Calculated properties

## IrPtSi (Pm, no. 6)
MACE-MPA-0 (machine-learned potential) results
volume per atom: 14.4 Å^3/atom

## CdSiBi2 (I-42d, no. 122)
PET-OMAD-S+D3(BJ) (machine-learned potential) results
volume per atom: 31.7 Å^3/atom

## TiGe3O8 (Pmmm, no. 47)
SevenNet-0 (machine-learned potential) results
volume per atom: 10.0 Å^3/atom

## SrCu2O2 (I41/amd)
DFT (PBE) results
volume per atom: 15.2 Å^3/atom

## AlTi (Pmm2, no. 25)
EAM (force field) results
remark: doubtful: it relaxed to a cell whose proportions differ from the given one's by over 8%
volume per atom: 16.7 Å^3/atom

## AlTaO4 (P-4m2), at 16 GPa
PET-OMat-S+D3(BJ) (machine-learned potential) results
volume per atom: 9.2 Å^3/atom
observed: AlTaO4 (C2/m) at ambient pressure: volume = 11.73 Å³/atom (diffraction)

## GeO2 (I4_1/amd, no. 141)
SevenNet-0+D3(BJ) (machine-learned potential) results
volume per atom: 10.6 Å^3/atom
observed: GeO2 (P42/mnm): volume = 9.20 Å³/atom (diffraction)

## Cs2HgInBr6 (Fm-3m), at 1.5 GPa
DFT (PBE) results
volume per atom: 34.2 Å^3/atom